How well do first-principles methods describe CH3EuO7S (P41)?

### Volume
| source | value | notes |
|---|---|---|
| r²SCAN+rVV10 | 10.52 Å³/atom | calculated |
| expt. | 10.66 Å³/atom | 296 K, diffraction |
| expt. | 10.66 Å³/atom | 296 K, diffraction |